Computed values

potassium niobium oxide K4Nb6O17 (Pna2_1) by optB88-vdW => V/N 15.6 A^3/atom; vs experiment: volume = 15.55 Å³/atom (diffraction)
intermetallic CsTi3Bi5 (P6/mmm) by RPBE => elastic constant C33 14.7 GPa, elastic constant C44 4.3 GPa, elastic constant C66 19.0 GPa
hexagonal Pd2Ge by BEEF-vdW => V/N 15.7 A^3/atom
cesium zinc tin selenide Cs2ZnSn3Se8 (P2_12_12_1) by vdW-DF2 => V/N 36.8 A^3/atom; vs experiment: volume = 32.44 Å³/atom (293 K, diffraction)
hexagonal P4O10 (R3c) by optB88-vdW => calculated minimum direct band gap 5.52 eV
cotunnite (PbCl2) (Pnma), r2SCAN+rVV10 optimized structure by mTASK => calculated minimum direct band gap 6.15 eV; vs experiment: band gap = 4.88 eV (orthorhombic, 298 K)
vanadium molybdenum oxide VMoO5 (P4/n) by HSEsol => local spin moment on V 0.65 μ_B; vs experiment: ordered moment = 0.41 μB (for V, 2 K, neutron powder diffraction)
lanthanum titanium oxide La2Ti2O7 (P2_1) by PBE+D3 (remark: of the electrons alone, at long wavelengths) => refr. index 2.37, birefringence δ 0.129